Fe11Ba2Ge2O22 (space group P-3m1) was studied in r2SCAN+U, where its calculated band gap E_g of the nonmetallic spin channel equals 2.15 eV.
Within r²SCAN, Ni4ScAs2 (space group P42/mnm) is found to have a principal component of the electric field gradient at the scandium site of -1.21 ×10²¹ V/m², an asymmetry parameter η of the Sc EFG tensor of 0.19, a Sc quadrupolar coupling constant C_Q (absolute value) of 6.41 MHz, a highest pure quadrupole resonance frequency of scandium of 1.37 MHz, a principal component of the electric field gradient at the nickel site of -1.23 ×10²¹ V/m² and an asymmetry parameter η of the Ni EFG tensor of 0.12.
PtLaCa2 (space group Pnma) was studied in r²SCAN, where its plasma frequency equals 1.79 eV, its root-mean-square Fermi velocity equals 2.09 ×10⁵ m/s, its resistivity–mean free path product (ρλ) equals 34.7 ×10⁻¹⁶ Ω m², its plasma frequency along the direction where it is lowest equals 1.60 eV, its maximum plasma energy ħω_p equals 1.98 eV and its resistivity–mean free path product along the best axis equals 27.7 ×10⁻¹⁶ Ω m².
Within r2SCAN+rVV10, Na2HgSe2 (space group I4/mmm) is found to have a principal component of the electric field gradient at the sodium site of 1.51 ×10²¹ V/m², an asymmetry parameter η of the Na EFG tensor of 0.00, a Na quadrupolar coupling constant C_Q (absolute value) of 3.79 MHz, a highest pure quadrupole resonance frequency of sodium of 1.90 MHz, a principal component of the electric field gradient at the selenium site of 36.5 ×10²¹ V/m² and an asymmetry parameter η of the Se EFG tensor of 0.00.
Cu2SrS2 (space group Pnma) was studied in r2SCAN shifted to the HSE06 gap, where its n_∞ equals 2.65, its clamped-ion dielectric permittivity ε(∞) equals 7.04, its real part of the complex refractive index at 589 nm equals 2.95, its birefringence in the long-wavelength limit equals 0.132, its optical anisotropy Δn (589 nm) equals 0.167 and its optical absorption edge at 1 μm⁻¹ (direct transitions only) equals 2.08 eV.
Within r²SCAN, Co2VNb (space group P4/mmm) is found to have an abs. cross section per particle volume (small sphere in water, 400–700 nm) of 8.0 μm²/μm³ and an abs. cross section per particle volume (small sphere in water, 700–1350 nm) of 4.7 μm²/μm³.
Within r²SCAN, ε-Al8Fe5 is found to have a shortest Fe–Fe bond length of 2.48 Å and a shortest Fe–Al distance of 2.53 Å.
C10H20CaN2O8S2 (space group P-1) was studied in r2SCAN+rVV10, where its carbon 2p occupation number per atom equals 2.9, its occupied C 2p band centre relative to the VBM equals -4.36 eV, its oxygen 2p occupation number per atom equals 4.9, its occupied O 2p band centre relative to the VBM equals -2.55 eV, its nitrogen 2p occupation number per atom equals 3.8 and its occupied N 2p band centre relative to the VBM equals -4.73 eV.
AlZr6O (space group R-3) was studied in r²SCAN, where its Zr-4d N(E_F) per eV per Zr atom equals 0.99, its Al-3p N(E_F) per eV per Al atom equals 0.20 and its O-2p N(E_F) per eV per O atom equals 0.056.
InScMgS4 (space group Imma) was studied in r²SCAN, where its hydrostatic pressure coefficient of the energy gap equals 8.3 meV/GPa, its calculated ∂E_g/∂(ln V) equals -0.63 eV, its calculated change in the smallest direct energy gap per unit volumetric strain equals -0.63 eV and its B equals 76.3 GPa.
Within HSE06, Al3EuLaO7 (space group P21) is found to have a calculated electronic band gap of 2.10 eV.
Within r²SCAN, LaFe2As2 (space group I4/mmm) is found to have a d ln μ/d ln V of the magnetic moment μ of 0.63 and a B of 85.8 GPa.
Within r²SCAN, TaTi2BiO8 (space group C2/m) is found to have an electron effective mass m* of 2.70 m_e.
Al2IrCoFe2Ti2 (space group P-4m2) was studied in r²SCAN, where its B/G equals 1.48, its P-wave velocity V_P equals 6.99 km s⁻¹, its v_t equals 4.17 km s⁻¹, its average sound velocity equals 4.61 km s⁻¹, its Debye temp. equals 591 K and its κ_L,min equals 1.6 W/m·K.
MoAg2TlCl6 (space group R-3) was studied in r2SCAN+U+rVV10, where its electron effective mass m* equals 2.70 m_e.
Within r²SCAN, Rh2SbTe (space group P-6m2) is found to have a real part of the dielectric constant at a wavelength of 633 nm of -5.2 and an imaginary relative permittivity (2nk) at 633 nm of 12.
Hf3NiRhPdAl3 (space group P-6) was studied in r²SCAN, where its plasma frequency equals 3.23 eV, its root-mean-square Fermi velocity equals 4.80 ×10⁵ m/s, its resistivity–mean free path product (ρλ) equals 24.6 ×10⁻¹⁶ Ω m², its plasma frequency along the direction where it is lowest equals 1.25 eV, its maximum plasma energy ħω_p equals 5.31 eV and its resistivity–mean free path product along the best axis equals 9.70 ×10⁻¹⁶ Ω m².
Within r²SCAN, NiBaN (space group Pnma) is found to have a volume of 19.9 Å^3/atom. Measurements on it find a volume of 19.89 Å³/atom (diffraction).
La2N2S (space group C2/c) was studied in r²SCAN, where its sulfur 3p occupation number per atom equals 4.7 and its occupied S 3p band centre relative to the VBM equals -3.51 eV.
LiTa2Ru3 (space group P4/mmm) was studied in r²SCAN, where its ħω_p (intraband, unscreened) equals 4.81 eV, its unscreened plasma energy (minimum over polarisation directions) equals 4.30 eV, its energy of the lowest plasmon mode equals 12.26 eV, its opaque-surface solar absorptance α_sol equals 44 %, its visible transmittance T_vis at a film thickness of 10 nm equals 15 % and its spectral extent of optical hyperbolicity equals 0.00 eV.
Zn4Au2Pt (space group Cmmm) was studied in r²SCAN, where its DOS at the Fermi level (SOC included) equals 0.30 per eV per atom.
Within r²SCAN, CoCuGe (space group P4/nmm) is found to have a Cu quadrupolar coupling constant C_Q (absolute value) of 16.3 MHz, a highest pure quadrupole resonance frequency of copper of 8.15 MHz, a principal component of the electric field gradient at the germanium site of -4.70 ×10²¹ V/m², an asymmetry parameter η of the Ge EFG tensor of 0.00, a Ge quadrupolar coupling constant C_Q (absolute value) of 22.3 MHz and a highest pure quadrupole resonance frequency of germanium of 3.71 MHz.
SnGa3Ag3 (space group P63/mmc) was studied in r²SCAN, where its plasma frequency equals 6.09 eV, its root-mean-square Fermi velocity equals 8.80 ×10⁵ m/s, its resistivity–mean free path product (ρλ) equals 12.7 ×10⁻¹⁶ Ω m², its plasma frequency along the direction where it is lowest equals 5.66 eV, its maximum plasma energy ħω_p equals 6.87 eV and its resistivity–mean free path product along the best axis equals 9.94 ×10⁻¹⁶ Ω m².
Within r²SCAN, ReMg2SrN4 (space group Pmn21) is found to have a density-of-states mass of conduction electrons of 6.1 m_e, a N_c at 300 K of 3.8e+20 cm⁻³, a gap to the next-higher conduction band in the same spin channel of 0.00 eV, a m_h* of 4.3 m_e, a valence band DOS mass of 8.2 m_e and a N_v at 300 K of 5.9e+20 cm⁻³.